DFT results

Task: estimate the LAK result for pyrite-type SiP2 (Pa-3).
Answer: calculated band gap 0.00 eV
Experiment gives SiP2 (phase not stated) a band gap of 2.0 eV.

Q: What does MS2 give for B4C (boron carbide) (Cm)?
A: The calculated band gap is 3.26 eV.
Experimentally, B4C (R-3m) has a band gap of 2.09 eV (boron carbide, exact stoichiometry not stated; later revised value).

Q: What does HSE06 with spin-orbit coupling give for NaCl-type tin(II) telluride (on the r2SCAN+rVV10 structure)?
A: The calculated band gap is 0.07 eV.
When it is measured, the band gap is 0.18 eV (NaCl type, 300 K).

Task: estimate the HSE06+D3 result for Ca3ZrSi2O9 (P21/c).
Answer: calculated band gap 6.47 eV

Q: What does G₀W₀@r²SCAN give for Ni3TeO6 (R3) (on the r2SCAN+U structure)?
A: The calculated band gap is 2.74 eV.
Measurements on Ni3TeO6 (R3) find a band gap of 2.6 eV (single crystal, optical transmittance).

Q: What does PBE0 give for alamosite (lead metasilicate)?
A: The calculated band gap is 5.01 eV.

Task: estimate the G₀W₀@r²SCAN, plus r²SCAN's shift by spin-orbit coupling result for YCd4O(BO3)3 (Cm) (on the r2SCAN structure).
Answer: calculated band gap 4.35 eV

Q: What does r²SCAN0 give for Be4Si2O7(OH)2 (Cmc21)?
A: The calculated band gap is 9.05 eV.

Q: What does DD-r²SCANH with spin-orbit coupling give for SrHI3O9 (P2_1/c) (on the r2SCAN structure)?
A: The calculated band gap is 5.75 eV.

Task: estimate the HSE06+D3 result for BaFe12O19 (P63/mmc) (remark: D3 may have made this false).
Answer: calculated band gap 2.66 eV

Task: estimate the B3LYP result for CsCl-type thallium(I) iodide.
Answer: calculated band gap 3.14 eV
Experiment gives TlI (Cmcm) a band gap of 2.87 eV (single crystal, 2 K, polarised reflectance).

Task: estimate the HSE06+D3 result for EuF2 (europium difluoride) (Fm-3m).
Answer: calculated band gap 2.59 eV

Task: estimate the DD-RSH-CAM with spin-orbit coupling result for γ-CuBr (F-43m) (on the r2SCAN structure).
Answer: calculated band gap 3.70 eV
Experiment gives it a band gap of 2.94 eV (cubic, 293 K).

Q: What does rVV10 give for zinc-blende beryllium sulphide (F-43m)?
A: The calculated band gap is 3.19 eV.
When it is measured, the band gap is 5.5 eV.

Q: What does r²SCAN+D4 give for monoclinic molybdenum dioxide (P2_1/c)?
A: The calculated band gap is 0.00 eV.

Task: estimate the PBEsol with ACBN0's U's result for zinc aluminate spinel (on the r2SCAN structure).
Answer: calculated band gap 6.03 eV

Q: What does revPBE give for PbBi2S4 (Pnma) (remark: it relaxed far from the starting structure)?
A: The calculated band gap is 1.19 eV.

Q: What does r²SCANh give for CsYCdSe3 (Cmcm) (on the r2SCAN+rVV10 structure)?
A: The calculated band gap is 3.26 eV.
In experiments on CsYCdSe3 (Cmcm), the optical gap is 2.54 eV (for light along the 11.1 Å axis, at an unstated temperature, by optical absorption, on a single crystal).

Q: What does revPBE+D3 give for rock-salt europium(II) telluride?
A: The calculated band gap is 0.00 eV.
Experimentally, it has a band gap of 2.0 eV.

Task: estimate the r²SCAN0 result for CsInTe2 (C2/c).
Answer: calculated band gap 3.22 eV
In experiments on CsInTe2 (I4/mcm), the band gap is 2.16 eV.

Task: estimate the PBE result for zircon-type scandium orthophosphate.
Answer: calculated band gap 4.54 eV
Experimentally, it has a band gap of 7.2 eV.

Task: estimate the an optimally tuned hybrid with spin-orbit coupling result for Bi12TiO20 (I23) (on the r2SCAN structure).
Answer: calculated band gap 3.40 eV
As measured, Bi12TiO20 (I23) has a band gap of 3.1 eV (sillenite, single crystal).

Task: estimate the r²SCAN+rVV10 result for Be2SiO4 (beryllium silicate) (R-3).
Answer: calculated band gap 6.61 eV
In experiments on it, the band gap is 8.5 eV (single crystal, 300 K, estimate from VUV reflection and luminescence excitation spectra).

Q: What does HSE06 give for ZnTa2O6 (P42/mnm)?
A: The calculated band gap is 4.51 eV.
As measured, ZnTa2O6 (Pbcn) has a band gap of 4.36 eV.